Crystal  Space group  System  Method  Remark  Result  expt.
SrNiGa3  I4mm  neutral Ga vacancy (5-fold site), 25-atom cell, from the pure elements  GGA-PBEsol  -  formation energy 1.48 eV  -
Ga2In6Te3Se5  No. 156  neutral missing Se atom (site 4 of 5), 48-atom cell  PBEsol+D3  -  calculated widest gap near the Fermi level 0.242 eV; calculated gap between filled and empty levels 0.242 eV  -
BiAu2Mg(110) surface  No. 123  4.8 Å film  r²SCAN  -  mean distance to the nearest neighbour 2.811 Å; distance between the film's outermost nuclei 2.747 Å; shortest distance between two atoms 2.744 Å  -
AlZnAuSc  No. 216  -  PET-MAD-S 1.6 (machine-learned potential)  without LO-TO splitting  highest zone-center phonon 238 cm⁻¹  -
LaFe2Si  R3m  neutral Fe vacancy (site 2 of 2), 32-atom cell  r²SCAN  -  density of states within about 0.4 eV of the Fermi level 0.710 states/eV per atom; spin polarisation near the Fermi level -29.05 %; largest spin moment on one atom 2.638 μB  -
AgReF6  No. 148  neutral missing F atom, 32-atom cell, from the pure elements  SevenNet-0 (machine-learned potential)  -  formation energy 3.65 eV  -
CsBrF6  No. 148  -  HSE06  -  lattice constant a 8.063 Å; lattice constant c 8.165 Å; density 3.542 g/cm³; mean distance to the nearest neighbour 2.029 Å; mean distance from Br to its 6 nearest neighbours 1.864 Å  a = 7.799, c = 7.963 Å (diffraction)
Sn3Ni3Au(010) surface  No. 8  6.0 Å film  HSE06  doubtful: it includes the strain energy of another functional's geometry  surface energy 1.19 J/m²  -
ordered TaW0.5Mo0.5(110) surface  No. 123  6.8 Å film  WC  -  density of states within about 0.2 eV of the Fermi level 1.024 states/eV per atom  -
VNb2Ta3C6  No. 12  neutral missing C atom (site 2 of 2), 36-atom cell, from the pure elements  HSE06  doubtful: it includes the strain energy of another functional's geometry  formation energy 0.14 eV  -
In3CuSr(100) surface  No. 107  9.0 Å film  r²SCAN  -  work function 3.63 eV  -
NaO(110) surface  No. 64  8.6 Å film  PBEsol+D3  -  electron affinity 0.70 eV  -
Ba8Bi5Te  I-4  -  r2SCAN+SOC  -  density of states within about 0.4 eV of the Fermi level 0.494 states/eV per atom  -
TlCl  No. 225  -  r²SCAN  -  volume 33.2 Å³ per atom  TlCl (Pm-3m): volume 29.68 Å³/atom (diffraction)
PtTiSe3Te  No. 156  Pt-site In, 1 in 4  r2SCAN-L  -  density of states within about 0.4 eV of the Fermi level 0.489 states/eV per atom  -
La4SbSe2S  Fmmm  -  r²SCAN  -  density of states within about 0.4 eV of the Fermi level 0.536 states/eV per atom; energy of mixing from La4SbSe3 and La4SbS3 in the Pmmm structure 8.171 meV/atom  -
Ag3Pt5  No. 8  neutral missing Pt atom (site 3 of 3), 32-atom cell  r²SCAN  -  density of states within about 0.4 eV of the Fermi level 0.699 states/eV per atom  -
Cu2Rb2STe  No. 38  S-site As, 1 in 6  LDA  -  net spin moment of the cell 1 μB; largest spin moment on one atom 0.603 μB  -
Al3Pt2  No. 164  Pt-site W, 1 in 18  AM05  doubtful: it includes the strain energy of another functional's geometry  substitution energy 4.53 eV  -
Sb3O4Cl  No. 13  neutral missing Cl atom, 32-atom cell  SCAN  -  net spin moment of the cell 1 μB  -
Mo2WTa(010) surface  No. 44  4.5 Å film  HISS  doubtful: it includes the strain energy of another functional's geometry  surface energy 3.51 J/m²  -
InAlPd4La  No. 119  -  PET-OMat-S (machine-learned potential)  -  bulk modulus 109 GPa  -
Cr2Ti6C3N5  No. 1  N-site O (site 4 of 5), 1 in 10  GGA-PBEsol  -  lattice constant a 2.979 Å; lattice constant b 6.638 Å; lattice constant c 7.852 Å; mean distance from the doped site to its 6 nearest neighbours 2.176 Å; change in volume per atom 0.223 %  -
ordered W0.75Mo0.25Mn2  No. 156  neutral W antisite on the Mn site (site 4 of 4), 36-atom cell, from the pure elements  r²SCAN  -  formation energy 0.74 eV  -
Rh5W(10-10) surface  No. 189  4.1 Å film  HSE06  -  density of states within about 0.2 eV of the Fermi level 0.689 states/eV per atom  -
Sc2Pt3IrGe4  C222  Sn substituting for Ge (site 1 of 3), 1 in 12  r²SCAN  -  substitution energy 0.25 eV  -
CaAg2GeS4  I222  (100) surface, 13.5 Å film  r²SCAN  -  surface energy 0.27 J/m²  -
Cu8GaSiGe  Imm2  -  HSE06  -  calculated band gap 0.00 eV  -
chalcopyrite MgSiAs2  -  Mg-site Pd, 1 in 16  HSE06  -  calculated gap between filled and empty levels 1.064 eV  -
Al4CuNi5(110) surface  No. 123  4.1 Å film  HSEsol  doubtful: it includes the strain energy of another functional's geometry  surface energy 1.93 J/m²  -
H4NI  No. 129  -  PET-MAD-S 1.6+D3(BJ) (machine-learned potential)  -  volume 13.1 Å³ per atom  -
Sb2Te5  -  neutral Sb antisite on the Te site (4-fold site) in a sheet, 35-atom cell  HISS  -  calculated widest gap near the Fermi level 0.952 eV; largest spin moment on one atom 0.110 μB  -